Computed values

r²SCAN run on Mn2Ir3(CN)7 [Cm] finished: D_calc = 5.48 g/cm3, cohesive energy = 5.87 eV/atom, density of states at the Fermi level = 0.223 per eV per atom
r²SCAN run on ilmenite NaBiO3 [R-3] finished: r2SCAN-calculated ε_inf = 4.01
r²SCAN run on O1-LiTiS2 finished: shear modulus μ = 47.5 GPa, Young's modulus E = 113 GPa
r²SCAN run on ThNF [F-43m] finished: incompressibility = 171 GPa
r²SCAN run on Ba2MgSb2 [Pmmn] finished: V/N = 38.6 Å³ per atom
r²SCAN run on Cs2Fe2AuO3 [R32] finished: calculated smallest direct gap = 1.98 eV
r²SCAN run on LiCa2CuN2 [Pmmm] finished: V/N = 15.3 Å³ per atom
HSE run on Ar2LuInF6 [Fm-3m] finished: calculated bandgap = 7.77 eV
r²SCAN run on AuCd4 [P-3m1] finished: magnetic moment = 0.00 μB/atom
r2SCAN+D4 run on As2O3 [P212121] finished: V/N = 17.1 Å³ per atom [experimental value: As2O3 (P21/c): volume = 15.30 Å³/atom (diffraction)]
r²SCAN run on CaNi12B6 [R-3m] finished: magnetic moment = 0.00 μB/atom
r2SCAN+rVV10 run on RbTiCl3 [P63/mmc] finished: formation energy from the elements = -2.10 eV/atom [experimental value: RbTiCl3 (phase not stated): formation enthalpy = -246.6 kcal/mol]
r²SCAN run on Sn2P2O7 [I41md] finished: D_calc = 1.57 g/cm3, decomposition energy ΔE_d (compound minus competing phases) = 66 meV per atom, cohesive energy = 5.01 eV/atom [experimental value: Sn2P2O7 (amorphous): density = 4.009 g/cm³ (289.6 K, amorphous powder)]
r²SCAN run on CsTlSr2Cl6 [I4/mmm] finished: formation energy from the elements = -2.32 eV/atom
GGA-PBE run on Mn3N2 [I4/mmm] finished: incompressibility = 103 GPa
HSE run on CsLiZnO2 [I-4m2] finished: calculated smallest direct gap = 4.20 eV
r²SCAN run on NaVO3 [C2/c], no spin finished: formation energy from the elements = -2.35 eV/atom [experimental value: NaVO3 (monoclinic, C2/c): formation enthalpy = -1147 kJ/mol, or -2.378 eV/atom (298 K)]
r²SCAN run on BaAl2O4 [Ama2] finished: V/N = 14.8 Å³ per atom [experimental value: BaAl2O4 (P6322): volume = 14.88 Å³/atom (diffraction)]
r²SCAN run on MnGaSiN3 [Cc] finished: V/N = 11.0 Å³ per atom
r²SCAN run on BaSe3 [P-421m] finished: V/N = 29.0 Å³ per atom [experimental value: volume = 28.15 Å³/atom (diffraction)]
r2SCAN+U run on CrSbO3 [R3m] finished: maximum local magnetic moment = 2.38 Bohr magnetons, μ_0M = 0.00 T, energy change from FM to the most stable non-FM ordering = -6 meV per magnetic atom
r2SCAN+rVV10 run on Rb2KYBr6 [P21/c] finished: D_calc = 3.70 g/cm3, decomposition energy ΔE_d (compound minus competing phases) = 7 meV per atom, cohesive energy = 3.67 eV/atom
r2SCAN+U run on LiCr2O5 [C2/c] finished: D_calc = 3.47 g/cm3, decomposition energy ΔE_d (compound minus competing phases) = 95 meV per atom, density of states at the Fermi level = 0.24 per eV per atom
r²SCAN run on W2CoNiSi2 [Cmcm], non-spin-polarized finished: V/N = 12.0 Å³ per atom